Calculated properties

Task: estimate the r²SCAN result for Sn2CdMgO6 in Cm, monoclinic (-1% uniaxial strain along [100]).
Answer: computed Eg (direct) 1.773 eV

Q: What does HSE06@PBE give for ordered Al0.75In0.25N in P63mc, hexagonal (+2% biaxial strain in the (0001) plane)?
A: The computed Eg (direct) is 3.680 eV.

Task: estimate the HSE06@PBE result for rock-salt CaTe in Fm-3m.
Answer: computed Eg (direct) 3.566 eV

Q: What does r²SCAN give for PbBr2 in P3m1, trigonal?
A: The computed Eg (direct) is 2.933 eV.
In the lab, PbBr2 (Pnma) shows a band gap of 4.23 eV (from exciton spectrum).

Q: What does PBE give for TiSnPb2O6 in P4mm, tetragonal?
A: The computed Eg (direct) is 2.329 eV.

Q: What does HSE06 give for TiBaTe2H2 in Pmm2, orthorhombic?
A: The computed Eg (direct) is 0.685 eV.

Q: What does PBE0 give for AlCl3 in C2/m, monoclinic?
A: The computed Eg (direct) is 7.422 eV.

Task: estimate the HSE06 result for AlSc2N3 in P-3m1, trigonal.
Answer: computed Eg (direct) 2.461 eV

Task: estimate the PBE result for ZrO2 in P42/nmc, tetragonal.
Answer: computed Eg (direct) 4.115 eV
Experiment gives ZrO2 (tetragonal, P42/nmc) a smallest direct gap of 5.87 eV (film, nanostructure, 5 nm layers in Al2O3 nanolaminate, Al2O3 absorption subtracted, optical transmission and reflection).

Task: estimate the HSEsol result for HfSi2O6 in C222, orthorhombic.
Answer: computed Eg (direct) 6.883 eV

Task: estimate the r²SCAN result for HgCd2S3 in P3m1, trigonal.
Answer: computed Eg (direct) 0.744 eV

Task: estimate the HSE06@PBE result for an isolated sheet of ordered GaSe0.25S0.75.
Answer: computed Eg (direct) 3.231 eV

Task: estimate the PBE result for a sheet of BiSb3Se3Te3 (-1.2% biaxial strain in its plane).
Answer: computed Eg (direct) 0.981 eV

Q: What does HSE06 give for CdI2-type HfSe2?
A: The computed Eg (direct) is 2.170 eV.
Experimentally, HfSe2 (P-3m1) has a smallest direct gap of 2.02 eV (1T, reflectivity).

Task: estimate the GW (G₀W₀@PBE) result for VNbO5 in Cm, monoclinic (+1.6% biaxial strain in the (001) plane).
Answer: computed Eg (direct) 3.293 eV

Q: What does r²SCAN give for CdCsIBr2 in P4/mmm, tetragonal (on the lattice of CsPbIBr2)?
A: The computed Eg (direct) is 0.709 eV.

Task: estimate the GW (G₀W₀@PBE) result for CaC2-I.
Answer: computed Eg (direct) 4.330 eV

Task: estimate the PBE result for GaInSeTe in C2, monoclinic.
Answer: computed Eg (direct) 0.476 eV

Task: estimate the HSE06 result for ordered Cd0.25Zn0.75O in Pm, monoclinic (-1.5% biaxial strain in the (001) plane).
Answer: computed Eg (direct) 1.867 eV
Experiment gives Cd0.25Zn0.75O (alloy, P63mc) a band gap of 2.46 eV (film, near-band-edge luminescence).

Q: What does HSE06 give for Pb2In2Se5 in P-3m1 (on the lattice of Pb2Bi2Se5)?
A: The computed Eg (direct) is 0.834 eV.

Task: estimate the GW (G₀W₀@PBE) result for AgTaO3 in Pm-3m.
Answer: computed Eg (direct) 3.640 eV

Task: estimate the PBEsol0 result for GeSi5 in P3m1, trigonal (at 3 GPa).
Answer: computed Eg (direct) 2.929 eV

Q: What does PBE give for SnCdSi2O7 in C2, monoclinic (+1.5% biaxial strain in the (001) plane, other dimensions held)?
A: The computed Eg (direct) is 2.482 eV.

Q: What does PBEsol+D3(BJ) give for In2GeSiO7 in Cm, monoclinic (+1.5% biaxial strain in the (100) plane, other dimensions held)?
A: The computed Eg (direct) is 1.911 eV.

Q: What does PBE+U give for wurtzite ZnO in P63mc, hexagonal (+1% uniaxial strain along [1-100])?
A: The computed Eg (direct) is 1.511 eV.
In experiments on unstrained ZnO (hexagonal, P63mc), the band gap is 3.35 eV.

Q: What does HSE06@PBE give for NbTaO5 in Pmm2, orthorhombic (+2.25% shear strain between [100] and [001])?
A: The computed Eg (direct) is 4.611 eV.

Q: What does HSE06@PBE give for ordered AlP0.5Sb0.5 in P3m1, trigonal (-1.5% uniaxial strain along [11-20])?
A: The computed Eg (direct) is 0.865 eV.

Q: What does PBEsol give for low quartz (SiO2) (+1.5% uniaxial strain along [0001])?
A: The computed Eg (direct) is 5.959 eV.
When unstrained SiO2 (P42/mnm) is measured, the optical gap is 8.75 eV (single crystal, 290 K, optical absorption threshold).

Task: estimate the HSE06@PBE result for CaGa4O7 in C2/c (-1% biaxial strain in the (001) plane).
Answer: computed Eg (direct) 4.252 eV

Q: What does HSE06@PBE give for CuPt-type In0.5Al0.5P?
A: The computed Eg (direct) is 2.169 eV.
As measured, In0.5Al0.5P (zincblende random alloy, F-43m) has a smallest direct gap of 2.6 eV (film, low-temperature optical absorption).

Q: What does PBEsol give for an isolated sheet of ZrSe2 (+2.4% uniaxial strain along a shortest lattice vector, other dimensions held)?
A: The computed Eg (direct) is 0.942 eV.

Q: What does HSEsol give for TiSn3S5Se3 in P3m1, trigonal?
A: The computed Eg (direct) is 1.081 eV.